Simulation summary

AlB2-type TiB$_2$ by PBEsol → bulk modulus K 265 GPa [lab value: bulk modulus 260 GPa (powder, high-pressure X-ray diffraction)]
ordered Na$_{0.5}$Li$_{0.5}$Cl (space group P4/mmm) by PBEsol → bulk modulus K 30 GPa
Rh$_3$Li$_2$NaO$_6$ (space group C2/m) by PET-OMAD-S (machine-learned potential) → bulk modulus K 125 GPa
ordered Mg$_{0.5}$Zn$_{0.5}$O (space group P3m1), +2% (0001) biaxial strain by PBEsol → bulk modulus K 118 GPa